Calculated properties

crystal	space group	system	expt.	functional	remark	result
LiTiRhSn	No. 216	-	-	MACE-MPA-0 (machine-learned potential)	-	longitudinal speed of sound in a polycrystal 5.520 km/s; transverse speed of sound in a polycrystal 2.818 km/s; elastic Debye temperature 377.3 K
Co3Pd5	P4/mmm	-3% biaxial strain in the (001) plane	-	LDA	-	volume 12 Å³ per atom
dehydroxylated pyrophyllite (Al2Si4O11)	No. 2	-	volume 13.06 Å³/atom (diffraction)	rev-vdW-DF2	-	volume 13 Å³ per atom
Hf2WS2Se4	No. 156	+2.4% uniaxial strain along [1-100]	-	rev-vdW-DF2	-	lattice constant a 3.532 Å; lattice constant c 19.71 Å; density 7.298 g/cm³; mean distance to the nearest neighbour 2.600 Å; shortest distance from W to its first shell of neighbours 2.493 Å; longest distance from W to its first shell of neighbours 2.526 Å
Cu3AgPb2Te6	No. 1	-1.5% uniaxial strain along [001]	-	r2SCAN	-	volume 31 Å³ per atom
V5Ge3	P63/mcm	-1.5% biaxial strain in the (0001) plane	-	r2SCAN	doubtful	density of states within about 0.4 eV of the Fermi level 0.689 states/eV per atom; spin polarisation near the Fermi level 8.60 %; largest spin moment on one atom 1.016 μB; energy relative to the unstrained cell 8.821 meV/atom; mean in-plane stress, positive in tension -6.642 GPa
Fe5Sn	No. 164	-4.5% biaxial strain in the (0001) plane, other dimensions held	-	v2-sregTM	-	density of states within about 0.2 eV of the Fermi level 0.710 states/eV per atom; spin polarisation near the Fermi level -23.09 %; largest spin moment on one atom 2.356 μB
SrCaAu2Ga2	P-3m1	-3% uniaxial strain along [0001]	-	r2SCAN	-	lattice constant a 4.596 Å; lattice constant c 7.499 Å; density 8.001 g/cm³; mean distance to the nearest neighbour 2.854 Å; shortest distance from Ca to its first shell of neighbours 3.110 Å; longest distance from Ca to its first shell of neighbours 3.115 Å